Calculated properties

PBEsol gives In2Al3As5 (Cm, no. 8) an a-axis length of 7.144 Å, a lattice constant b of 20.67 Å and a cell length c of 4.129 Å.
PBE gives LiCuSn2 (11-20) (P-3m1, no. 164) (8.5 Å slab) a mean nearest-neighbour distance of 2.644 Å, a slab thickness between the outermost nuclei of 6.672 Å and a shortest interatomic distance of 2.570 Å.
PBEsol predicts that WTiO4 (001) (P2_1/c, no. 14) (4.9 Å slab) has an ionisation energy of 4.78 eV.
r²SCAN gives a film with its surfaces parallel to the (010) planes of InAlN2 (approximately 12 Å thick, indexed in the unit cell of the ordered structure) an ionisation energy of 5.31 eV.
PBE+D3 gives a neutral vacancy on the Ga sublattice (V_Ga) in wurtzite gallium(III) phosphide (P6_3mc, no. 186) (calculated in a cell of 36 atoms) a net spin magnetisation per cell of 0.955 μB and a largest single-site spin moment (m_max) of 0.113 μB.
PBEsol gives a P substitutional on Si (P_Si) in Ge3Si (P6_3mc, no. 186) (site fraction 1/8) an a-axis length of 3.970 Å, a cell length c of 12.98 Å, an avg. dopant–NN distance (4 neighbors) of 2.434 Å and a change in average atomic volume of 0.037 %.
PBE gives a Fe substitutional on Co (Fe_Co) in YCoGa5 (P4/mmm, no. 123) (site fraction 1/4) a density of electronic states g(E) within roughly 0.4 eV on either side of the Fermi level of 0.361 states/eV per atom.
r²SCAN gives Sc2YInAl2N6 (P1, no. 1) a directional harmonic mean hole mass ⟨1/m_h*⟩⁻¹ of 1.974 mₑ and a formation energy referenced to the Cc phases of ScInAlN3 and ScYAlN3 of 5.196 meV atom⁻¹.
SevenNet-0 (machine-learned potential) predicts that ZrTiSi2 (100) (Pmn2_1, no. 31) (5.6 Å slab) has a surface energy per unit area of 1.76 J m⁻².
HSE06@PBE predicts that InGaN2 (P3m1) has a theoretical E_g (direct) of 1.333 eV. As measured, In0.5Ga0.5N (alloy, wurtzite, P63mc) has a band gap of 1.75 eV (film, 295 K, optical absorption).
PBE+D2 predicts that a free-standing 2D crystal of MoSeTe (P-3m1, no. 164) (2-layer-thick film) has an electron affinity (EA) of 3.50 eV.
r²SCAN gives CsCl-type ruthenium aluminide an a-axis length of 2.982 Å, a theoretical density of 8.015 g/cm^3, a mean nearest-neighbour distance of 2.583 Å and an average distance d_avg from Ru to the 8 nearest atoms of 2.583 Å. When it is measured, a = 2.992 Å (diffraction) and the density is 7.95 g/cm³ (B2).
PBEsol gives PtRuPd2Ni2Si3 (Amm2, no. 38) an average distance d_avg from Ru to the 11 nearest atoms of 2.665 Å.
PBEsol predicts that a neutral vacancy on the Zn sublattice (V_Zn) (site 3 of 3) in MgZnO2 (P3m1, no. 156) (calculated in a cell of 48 atoms) (remark: doubtful: the moment doesn't fit the electron count, so bands are partly filled on this k-mesh) has a theoretical max. energy gap near E_F of 2.437 eV and a theoretical energy separation between the highest filled and lowest empty states of 0.000 eV. In experiments on Mg0.5Zn0.5O (alloy), the band gap is 4.5 eV (film, metastable solid solution).
LDA predicts that a vanadium substitutional on Mo (15-fold site) in Fe7Mo6 (R-3m, no. 166) (V doping level: 16.7%) has an a-axis length of 4.631 Å, a cell length c of 25.08 Å, an avg. dopant–NN distance (15 neighbors) of 2.762 Å and a change in average atomic volume of -1.278 %.
r²SCAN predicts that BaNa2S2 (11-20) (P-3m1, no. 164) (13.6 Å slab) has an ionisation energy of 4.55 eV.
r²SCAN predicts that the (010) surface of Hf3ZrCN (Amm2) (11.3 Å film) (remark: doubtful: it includes the strain energy of another functional's geometry) has a surface energy per unit area of 2.27 J m⁻².
vdW-DF-C09 gives CoNi2Si6 (Immm, no. 71) (remark: doubtful: it includes the strain energy of another functional's geometry) a heat of formation of -0.44 eV atom⁻¹.
rSCAN predicts that a free-standing 2D crystal of germanium monosulfide (remark: doubtful: it relaxed to a cell whose proportions differ from the given one's by over 8%) has an electron affinity (EA) of 3.40 eV.
PBE+D3(BJ) gives InGaSbAs (11-20) (R3m, no. 160) (8.6 Å slab) an ionisation energy of 4.70 eV.
PBEsol predicts that RbFe2As2 (101) (I4/mmm, no. 139) (3.6 Å slab) has a surface energy per unit area of 0.97 J m⁻².
PBEsol gives Heusler compound CrRu2Si (110) (8.3 Å slab) (remark: not the ground state) a surface energy per unit area of 2.65 J m⁻².
PBE gives GaAlNP (11-20) (P3m1, no. 156) (7.1 Å slab) a theoretical E_g (direct) of 1.062 eV.
PBE gives a neutral H interstitial (H_i) in alpha-quartz germania (P3_221, no. 154) (27-atom supercell, Ge-rich conditions) (remark: doubtful: it includes the strain energy of another functional's geometry) a formation enthalpy of 1.37 eV.
PET-MAD-S 1.6 (machine-learned potential) predicts that a neutral H interstitial (H_i) in Ta3CN2 (P-6m2, no. 187) (24-atom supercell, elemental reference states) has a formation enthalpy of 0.39 eV.
PET-OMat-S (machine-learned potential) predicts that Sr6AlGaN6 (P-6, no. 174) has a transverse sound velocity v_t of the polycrystalline aggregate of 2.899 km/s and a Debye temperature Θ_D from the average sound velocity of 355.3 K.
PBEsol gives the (100) surface of ZrTiSiGe (P21/m) (9.7 Å film) a surface energy per unit area of 2.13 J m⁻².
PBE+D3(BJ) gives InAl4P3As2 (11-20) (R3m, no. 160) (8.0 Å slab) an ionisation energy of 5.33 eV.
r²SCAN predicts that gray arsenic (11-20) (R-3m, no. 166) (17.1 Å slab) has a WF of 4.91 eV. Measurements on As (R-3m) find a work function of 3.75 eV (flagged relatively uncertain, photoemission).
PBE+D3(BJ) gives CuSnO2 (P4mm, no. 99) a heat of formation of -0.82 eV atom⁻¹.
CHGNet 0.3.0 (machine-learned potential) predicts that CuFe (11-20) (R-3m, no. 166) (8.7 Å slab) has a surface energy per unit area of 1.44 J m⁻².
PBEsol predicts that a P substitutional on C (P_C) (site 1 of 3) in 6H-silicon carbide (P6_3mc, no. 186) (site fraction 1/24) has a substitutional energy of 2.45 eV.